{"compound": "Ta₄IrZn₃", "space_group": "Pmmm, #47", "method": "LDA", "electronic density of states near the Fermi level (within about 0.2 eV) [states/eV per atom]": 0.523}
{"compound": "LiGa₃", "space_group": "Cmmm, #65", "system": "on the lattice of ZnGa3", "method": "AM05", "electronic density of states near the Fermi level (within about 0.2 eV) [states/eV per atom]": 0.337, "average electron speed at the Fermi level [10⁵ m/s]": 11.61}
{"compound": "L10 FePt", "space_group": "P4/mmm, #123", "system": "+4.5% shear strain between [110] and [001]", "method": "r²SCAN+SOC", "electronic density of states near the Fermi level (within about 0.2 eV) [states/eV per atom]": 0.625, "largest local magnetic moment (spin contribution) [Bohr magnetons]": 3.237, "magnitude of the largest atomic orbital magnetic moment [Bohr magnetons]": 0.065, "experiment": "FePt (P4/mmm): ordered moment = 2.8 μB (for Fe, by neutron diffraction, on a bulk sample)"}
{"compound": "BaMgAg₂Al", "space_group": "I4̄m2, #119", "method": "r²SCAN", "electronic density of states near the Fermi level (within about 0.2 eV) [states/eV per atom]": 0.535}
{"compound": "CsRb3Cu2Sn2", "space_group": "Pm", "system": "+0.5% biaxial strain in the (010) plane", "method": "HSE06", "electronic density of states near the Fermi level (within about 0.2 eV) [states/eV per atom]": 0.491}
{"compound": "TaRuCoCu", "space_group": "Pmmm, #47", "method": "LDA", "electronic density of states near the Fermi level (within about 0.2 eV) [states/eV per atom]": 0.959, "average electron speed at the Fermi level [10⁵ m/s]": 2.316, "electron spin polarization in an energy window around EF [%]": -31.60, "largest local magnetic moment (spin contribution) [Bohr magnetons]": 0.339}
{"compound": "Ba₂NiPtSe₆", "space_group": "P3̄m1, #164", "method": "MN15-L", "electronic density of states near the Fermi level (within about 0.2 eV) [states/eV per atom]": 0.283}
{"compound": "MoCl₃", "space_group": "Pm3̄m, #221", "system": "at 1.5 GPa", "method": "SCAN", "electronic density of states near the Fermi level (within about 0.2 eV) [states/eV per atom]": 1.097, "average electron speed at the Fermi level [10⁵ m/s]": 3.748}
{"compound": "InGa₃BAs₅", "space_group": "R3m, #160", "method": "HSE03", "electronic density of states near the Fermi level (within about 0.2 eV) [states/eV per atom]": 0.023}
{"compound": "Na₂LiFeH₆", "space_group": "P3̄m1, #164", "method": "PBEsol", "electronic density of states near the Fermi level (within about 0.2 eV) [states/eV per atom]": 0.601, "electron spin polarization in an energy window around EF [%]": -100, "largest local magnetic moment (spin contribution) [Bohr magnetons]": 1.085}
{"compound": "Zr₂CrAu", "space_group": "P4/mmm, #123", "system": "on the lattice of Zr2MoAu", "method": "r²SCAN", "electronic density of states near the Fermi level (within about 0.2 eV) [states/eV per atom]": 0.901, "average electron speed at the Fermi level [10⁵ m/s]": 3.301}
{"compound": "CaIn₂", "space_group": "P6₃/mmc, #194", "system": "+1.5% biaxial strain in the (11-20) plane", "method": "r²SCAN", "electronic density of states near the Fermi level (within about 0.2 eV) [states/eV per atom]": 0.131, "elastic strain energy [meV atom⁻¹]": 3.063, "average of the two in-plane principal stresses (tension taken as positive) [GPa]": 1.228}
{"compound": "A15 Cr₃Pt", "method": "LDA", "electronic density of states near the Fermi level (within about 0.2 eV) [states/eV per atom]": 1.414}
{"compound": "CaAuAg3", "space_group": "I4mm", "method": "r²SCAN", "electronic density of states near the Fermi level (within about 0.2 eV) [states/eV per atom]": 0.376}
{"compound": "BaZn₂Si", "space_group": "P6₃/mmc, #194", "method": "LAK", "electronic density of states near the Fermi level (within about 0.2 eV) [states/eV per atom]": 0.509}
{"compound": "Hg₃SnSeTe₃", "space_group": "R3m, #160", "method": "rSCAN", "electronic density of states near the Fermi level (within about 0.2 eV) [states/eV per atom]": 0.362}